DFT results

[r2SCAN+U] Zn₄Fe₁₉O₃₂ (Cm): density = 5.07 g/cm³, energy above competing phases = 42 meV/atom
[HSE06] alpha-B₂O₃ (P3₁21): calculated least direct gap = 8.77 eV
[r2SCAN] Ru₂O₅ (Cmmm): net moment = 0.00 μB/atom
[r2SCAN] h-BN-type ZnO (P6₃/mmc): density = 5.95 g/cm³, energy above competing phases = 59 meV/atom, cohesive energy = 3.71 eV/atom; vs experiment: ZnO (P63mc): cohesive energy 3.77 eV per atom; ZnO (zincite, P63mc): density 5.68 g/cm³ (specific gravity)
[r2SCAN] Fe₃RhAl₄ (P4/mmm): largest atomic moment = 2.23 μB, magnetisation = 0.00 T, size of the spin polarisation at Fermi level = 0.00 %, lead of parallel spins over the best other order = -74 meV per magnetic atom
[G0W0 with the Bethe-Salpeter equation (from r2SCAN)] Be₂AlPN₄ (Pmn2₁): energy of the lowest direct exciton by G0W0 and the Bethe-Salpeter equation = 7.16 eV, calculated binding energy of the exciton that the optical gap counts = 0.34 eV
[r2SCAN+U] TlFeO(CO₃) (P2₁/c): density = 5.27 g/cm³, energy above competing phases = 62 meV/atom
[r2SCAN] Rb₄Ti₂NH₂OF₁₅ (P1): volume = 15.1 Å³/atom
[r2SCAN+rVV10] TiMnOsAl (F-43m), (210) surface: surface energy = 2.64 J/m2
[r2SCAN] Li₃Mn₈Al₅ (I4/mmm): volume = 14.3 Å³/atom
[r2SCAN+U] Cs₂Cu₃AuF₁₁ (P1): volume = 17.1 Å³/atom
[r2SCAN+rVV10] delafossite-type CuNbN₂: calculated band gap = 0.43 eV; vs experiment: optical gap 1.3 eV (optical absorption onset)
[r2SCAN] V2P (P-62m): net moment = 0.00 μB/atom
[r2SCAN] YSc(BO3)2 (C2): density = 3.79 g/cm³, energy above competing phases = 100 meV/atom, cohesive energy = 6.98 eV/atom
[r2SCAN+U] TiGeO₄ (Cmmm): bulk modulus = 241 GPa
[r2SCAN+rVV10] LaVS₄ (P-1): volume = 20.2 Å³/atom